Q: What does PET-OMAD-S (machine-learned potential) give for Au₃PS₄ (P4̄3m) (remark: without LO-TO splitting)?
A: The top zone-centre optical mode is 425 cm-1.

Q: What does r²SCAN+D3(BJ) give for C24H15F6O8BiS8 (P-1)?
A: The E_form is -0.46 eV per atom.

Task: estimate the optB88-vdW result for ordered Ba₀.₅Sr₀.₅Ge₂O₃ (Amm2).
Answer: average electron effective mass 0.34 m0

Task: estimate the SevenNet-0 (machine-learned potential) result for wolframite-type NiMoO₄ (P2/c) (+0.8% uniaxial strain along [010]).
Answer: strain energy 0.218 meV atom⁻¹ and uniaxial stress σ (positive in tension) 0.839 GPa

Q: What does SevenNet-0 (machine-learned potential) give for MoSn₃S₅Se₃ (Cm)?
A: The softest optical mode frequency at q = 0 (negative if unstable) is 36.59 cm-1.

Task: estimate the MACE-MPA-0 (machine-learned potential) result for Ta₄TiVFe₂ intermetallic (P4/mmm).
Answer: E_form -0.11 eV per atom

Q: What does SevenNet-l3i5+D3(BJ) (machine-learned potential) give for Sr₂TiPtO₆ (strontium titanium platinum oxide) (I4/m) (remark: without LO-TO splitting)?
A: The top zone-centre optical mode is 766 cm-1.

Q: What does EV93 give for CuHg₂AlTe₄ (copper mercury aluminum telluride) (Pmn2₁)?
A: The average electron effective mass is 0.06 m0.

Q: What does GW (G0W0@r²SCAN) give for CCl3F3Ge (C2/m) (+3% uniaxial strain along [100], other dimensions held) (remark: doubtful: the step to a band edge, which was taken from another method's bands, may not hold here)?
A: The computed bandgap energy is 8.85 eV.

Q: What does LDA+U give for LiLa₂FeO₆ (lithium lanthanum iron oxide) (R3̄) (remark: not the ground state)?
A: The net magnetic moment μ is 0.30 Bohr magnetons per atom.

Q: What does r²SCAN give for CuAlSiTe₄ (I4̄)?
A: The computed bandgap energy is 1.21 eV.

Task: estimate the SCAN result for Ti₃TaZn₂C₂ (titanium tantalum zinc carbide) (P3m1) (remark: doubtful: it includes the strain energy of another functional's geometry).
Answer: E_form -0.59 eV per atom

Q: What does OFR2 give for Ti₂MoNi intermetallic (Fm3̄m)?
A: The mean atomic volume is 14.2 Å³ per atom.

Q: What does EAM (force field) give for B2 CoFe (+4.5% biaxial strain in the (110) plane)?
A: The mean atomic volume is 12.0 Å³ per atom.
Experiment gives unstrained CoFe (Pm-3m) a volume of 11.66 Å³/atom (diffraction).

Q: What does r²SCAN give for CaY₂Pt₃ intermetallic (P4/mmm)?
A: The crystallographic density D_x is 10.48 g/cm^3, the mean nearest-neighbour (NN) spacing is 2.974 Å, the length of lattice vector a is 3.479 Å, the unit-cell edge length c is 10.52 Å and the Y-site bond length averaged over the 8 nearest neighbours is 2.976 Å.

Q: What does SevenNet-l3i5+D3(BJ) (machine-learned potential) give for KGdSeS (P2/m)?
A: The softest optical mode frequency at q = 0 (negative if unstable) is 58.86 cm-1.

Task: estimate the PBEsol+DMFT result for Co₆CuNi₅ intermetallic (Immm).
Answer: largest persistent d-electron local moment in the paramagnet 1.188 μB, maximum short-time (τ = 0) d-shell moment 1.721 μB and quasiparticle mass enhancement 1/Z 2.738

Task: estimate the r²SCAN result for MgY₂Se₄ (magnesium yttrium selenide) (C2).
Answer: mean atomic volume 33.3 Å³ per atom

Task: estimate the GGA-PBEsol result for In2Cu2BiSb (P-4m2) (at 4 GPa).
Answer: mean atomic volume 21.3 Å³ per atom

Q: What does r²SCAN+D3(BJ) give for CF5NS2 (P-1) (+2% biaxial strain in the (100) plane, other dimensions held) (remark: doubtful)?
A: The hole effective mass (harmonic mean over directions) is 5.810 m0.

Task: estimate the MACE-MPA-0 (machine-learned potential) result for CrW3C2N2 (P-6m2).
Answer: mean atomic volume 9.9 Å³ per atom

Q: What does SCAN give for HgSn₄Se₅ (mercury tin selenide) (R3̄m)?
A: The electronic density of states near the Fermi level (within about 0.2 eV) is 0.110 states/eV per atom.

Task: estimate the GGA-PBEsol result for TaWRuNi₅ intermetallic (Amm2).
Answer: computed bandgap energy 0.00 eV

Task: estimate the TASK result for B₅PAs₃Sb (R3m) (+0.5% biaxial strain in the (0001) plane).
Answer: average electron effective mass 0.30 m0